DFT results

Formula	Space group	System	Method	Remark	Volume [Å³ per atom]	measured
NiPdAg2O4	P2/m	-1% biaxial strain in the (001) plane	PBEsol	-	12.3	-
orthorhombic ZnSrC2N4	Cmcm	-	SevenNet-0 (machine-learned potential)	-	14.9	-
tetragonal Al2LaMg	P4/mmm	-	optPBE-vdW	-	24.1	-
cubic quicklime	Pm-3m	-	PBEsol	-	12.1	CaO (Fm-3m): volume = 13.91 Å³/atom (diffraction)
Ca2N2F	C2/c	+2% biaxial strain in the (001) plane	PBEsol	-	14.9	-
triclinic TeS	P1	-1% biaxial strain in the (001) plane	PET-OMat-S+D3(BJ) (machine-learned potential)	-	26.1	-
orthorhombic Si3N2O3	Cmcm	-	HSE06	doubtful: it relaxed to a cell whose proportions differ from the given one's by over 8%	9.0	-
trigonal MoTiSi2C4	P3m1	at 4 GPa	r2SCAN	-	11.5	-
AlSH	P-6m2	-	PET-OMat-S (machine-learned potential)	-	11.1	-
tetragonal AuTi3	P4/mmm	-1% biaxial strain in the (001) plane	PBEsol	-	16.4	unstrained AuTi3 (Pm-3m): volume = 17.83 Å³/atom (diffraction)
cubic V7Ge	Pm-3	-	OFR2	-	13.2	-
monoclinic lanthanum borate	-	-	PET-OMAD-S (machine-learned potential)	-	13.2	volume = 12.86 Å³/atom (diffraction)
ruthenium	-	+3% uniaxial strain along [0001]	GFN1-xTB (tight binding)	-	14.3	unstrained Ru (P63/mmc): volume = 13.55 Å³/atom (diffraction)
rhombohedral silver gallium telluride	R3m	-	PBEsol	-	30.4	AgGaTe2 (I-42d): volume = 29.51 Å³/atom (diffraction)
monoclinic HgCd5O6	C2/m	-	PBEsol	-	13.1	-
α-KrF2	I4/mmm	at 6 GPa	r2SCAN+rVV10	-	14.5	-